{"formula": "HfW₃Mo₂N₆", "sg": "#164", "case": "at 8 GPa", "xc": "PBEsol", "volume [Å³/atom]": 9.9}
{"formula": "PrOI", "sg": "P4/nmm", "xc": "PBE", "volume [Å³/atom]": 27.8, "measured": "volume 25.49 Å³/atom (diffraction)"}
{"formula": "ZnGa2S2Se2", "sg": "Cmm2", "xc": "PBE", "volume [Å³/atom]": 23.2}
{"formula": "Cu2AuIn", "sg": "F-43m", "case": "at 16 GPa", "xc": "PBEsol", "volume [Å³/atom]": 13.9}
{"formula": "ordered In₀.₅Ga₀.₅N", "sg": "#115", "xc": "PBE+D3(BJ)", "volume [Å³/atom]": 13.5}
{"formula": "TiV2NbO8", "sg": "Cmmm", "case": "+1.2% biaxial strain in the (100) plane", "xc": "r2SCAN", "volume [Å³/atom]": 10.7}
{"formula": "In", "sg": "Fm-3m", "xc": "PBE", "volume [Å³/atom]": 27.6, "measured": "In (I4/mmm): volume 26.14 Å³/atom (diffraction)"}
{"formula": "PbSrZr₂O₆", "sg": "#65", "xc": "WC", "volume [Å³/atom]": 13.9}
{"formula": "In₃AlB₂N₆", "sg": "#8", "case": "at 5 GPa", "xc": "r2SCAN", "volume [Å³/atom]": 10.8}
{"formula": "Ta6NbC7", "sg": "Immm", "case": "-1% biaxial strain in the (010) plane", "xc": "PBEsol", "volume [Å³/atom]": 10.8}
{"formula": "ScGe₂SbSe₅", "sg": "#156", "case": "+3% uniaxial strain along [1-100]", "xc": "rev-vdW-DF2", "volume [Å³/atom]": 24.5}
{"formula": "gamma-titanium monohydride", "sg": "#131", "xc": "PW91", "volume [Å³/atom]": 10.0}
{"formula": "CaHgBi", "sg": "#216", "xc": "PET-MAD-S 1.6 (machine-learned potential)", "volume [Å³/atom]": 30.7}
{"formula": "zirconium monosulfide (ZrS)", "sg": "#194", "xc": "r2SCAN", "volume [Å³/atom]": 17.7, "measured": "ZrS (P4/nmm): volume 19.88 Å³/atom (diffraction)"}
{"formula": "CoCu₂", "sg": "#225", "xc": "PBEsol", "volume [Å³/atom]": 13.3}
{"formula": "CuIn₄AuSn₄", "sg": "#5", "xc": "PBEsol", "volume [Å³/atom]": 23.6}